First-principles data

Q: What does LAK give for MnPd2In [Fm-3m] (-1.5% biaxial strain in the (001) plane)?
A: The magnetization M is 1.09 μB/atom.

Task: estimate the MACE-MPA-0 (machine-learned potential) result for FePd2Al3 [P-3m1] (remark: not the ground state).
Answer: aggregate shear-wave velocity VS 2.878 km/s and Debye temperature derived from elastic moduli 403.7 K

Q: What does DFT (PBEsol) give for KCaBr3 [Cmcm] (-2.25% biaxial strain in the (001) plane, other dimensions held) (remark: without LO-TO splitting)?
A: The highest phonon wavenumber at q = 0 (without LO–TO splitting) is 225 cm^-1.

Q: What does hybrid DFT (HSE06) give for GaSrH5 [P21]?
A: The calculated energy band gap is 3.87 eV.

Task: estimate the DFT (r2SCAN) result for Mn2CuAs2O8 [P-1] (fixed CuZn2As2O8 cell).
Answer: calculated energy band gap 0.00 eV

Q: What does DFT (PBEsol) give for MgPdSrBa [R3m]?
A: The DOS near EF (about ±0.2 eV) is 0.742 states/eV per atom, the G_VRH is 5.88 GPa, the Young's modulus (Voigt–Reuss–Hill average) is 15.99 GPa, the C11 is 34.75 GPa, the C12 is 26.56 GPa and the C13 is 10.32 GPa.

Task: estimate the DFT (LDA) result for Ag3AuLa2 [Pmm2] (at 4 GPa).
Answer: DOS near EF (about ±0.2 eV) 0.856 states/eV per atom

Task: estimate the BEEF-vdW result for Bi2MgO6 [P42/mnm] (biaxial ε∥ = +1%, (001) plane).
Answer: strain-induced change in total energy 1.247 meV atom⁻¹ and direction-averaged in-plane stress σip (positive for tension) 1.768 GPa

Q: What does hybrid DFT (HSE06) give for ordered Mg0.5Cd0.25Zn0.25Se [R3m] (fixed Mg2CdZnS4 cell) (remark: without LO-TO splitting)?
A: The highest phonon wavenumber at q = 0 (without LO–TO splitting) is 383 cm^-1.

Task: estimate the DFT (r2SCAN) result for ordered AlSb0.75As0.25 [P21].
Answer: E_f -0.20 eV atom⁻¹

Task: estimate the DFT (LDA) result for HgLiKF6 [P312] (remark: without LO-TO splitting).
Answer: highest phonon wavenumber at q = 0 (without LO–TO splitting) 462 cm^-1

Q: What does hybrid DFT (HSE06) give for WMo2H3 [Cmcm]?
A: The E_f is 0.08 eV atom⁻¹.

Q: What does HSE06+D3 give for ScBrI2 [Cm]?
A: The V/N is 46.0 Å^3/atom.

Q: What does OFR2 give for CuRu3Y2 [R-3m]?
A: The calculated energy band gap is 0.00 eV.

Task: estimate the PET-OMAD-S (machine-learned potential) result for AuTa2Zr2 [I4/mmm].
Answer: lowest zone-centre optic mode frequency (negative when imaginary) 76.14 cm^-1

Task: estimate the PET-OMat-S (machine-learned potential) result for AgAuSrBa [F-43m].
Answer: G_VRH 10.92 GPa, Young's modulus (Voigt–Reuss–Hill average) 29.04 GPa, C11 44.36 GPa, C12 20.42 GPa, C44 10.27 GPa and Poisson's ratio (Hill) 0.330

Measurements on HgSe (F-43m) find a volume of 28.15 Å³/atom (diffraction).
Task: estimate the DFT (LDA) result for tiemannite (HgSe).
Answer: V/N 27.6 Å^3/atom

Task: estimate the GAM result for Hg2CdBeTe4 [I-4].
Answer: aggregate shear-wave velocity VS 1.568 km/s and Debye temperature derived from elastic moduli 159.9 K

Task: estimate the vdW-DF3-opt2 result for Hg3As2BrCl [P1].
Answer: V/N 29.4 Å^3/atom

Task: estimate the DFT (r2SCAN) result for CuHfN2 [I41/amd].
Answer: V/N 11.4 Å^3/atom

Q: What does hybrid DFT (HSE06) give for ordered Sc3Si0.5Ge0.5C [Fm-3m] (biaxial ε∥ = -0.8%, (001) plane)?
A: The V/N is 17.0 Å^3/atom.

Task: estimate the DFT (r2SCAN) result for In2ZnGeN4 [Pm].
Answer: volumetric mass density 6.479 g/cm^3, average nearest-neighbor distance 1.959 angstrom, lattice parameter a 5.483 angstrom, b lattice parameter 3.333 angstrom, c 5.943 angstrom and conventional unit cell angle β 90.22 degrees

Measurements on unstrained GaSb (zinc blende, F-43m) find a highest zone-centre phonon of 225.6 cm⁻¹ (Raman scattering).
Q: What does DFT (PBEsol) give for GaSb (biaxial ε∥ = +1%, (001) plane) (remark: without LO-TO splitting)?
A: The highest phonon wavenumber at q = 0 (without LO–TO splitting) is 217 cm^-1.

Q: What does HSEsol give for In3Zr [I4/mmm] (biaxial ε∥ = -1.2%, (001) plane)?
A: The calculated energy band gap is 0.00 eV.

Q: What does DFT (PBEsol) give for Ni4ZrTi2Sb4 [I-42m] ([100]–[001] shear strain: +1.5%)?
A: The strain-induced change in total energy is 0.833 meV atom⁻¹ and the σ_shear is 0.959 GPa.

Task: estimate the DFT (r2SCAN) result for PdTa [P4/mmm].
Answer: ρ0λ within the basal plane 7.159 10⁻¹⁶ Ω m² and product of resistivity and electron mean free path along the c direction 7.518 10⁻¹⁶ Ω m²

Task: estimate the DFT (PBEsol) result for Tl3In2Cl2Br3 [Cm] (+2.4% biaxial strain in the (001) plane).
Answer: lowest zone-centre optic mode frequency (negative when imaginary) 25.96 cm^-1

Task: estimate the SevenNet-l3i5 (machine-learned potential) result for AlCu4 [C2/m].
Answer: V/N 12.3 Å^3/atom

Task: estimate the DFT (PBEsol) result for PtFrF6 [R-3m] (biaxial ε∥ = -1%, (0001) plane).
Answer: calculated energy band gap 0.00 eV

Q: What does DFT (r2SCAN) give for Na3TaS4 [P-43m] (remark: doubtful)?
A: The hole effective mass (harmonic mean over directions) is 4.446 mₑ.

Q: What does AM05 give for MgYScCo2 [I-4m2]?
A: The DOS near EF (about ±0.2 eV) is 0.596 states/eV per atom.

Task: estimate the hybrid DFT (HSE06) result for AlGaCdSSe3 [P1] (biaxial ε∥ = -1%, (001) plane) (remark: without LO-TO splitting).
Answer: highest phonon wavenumber at q = 0 (without LO–TO splitting) 421 cm^-1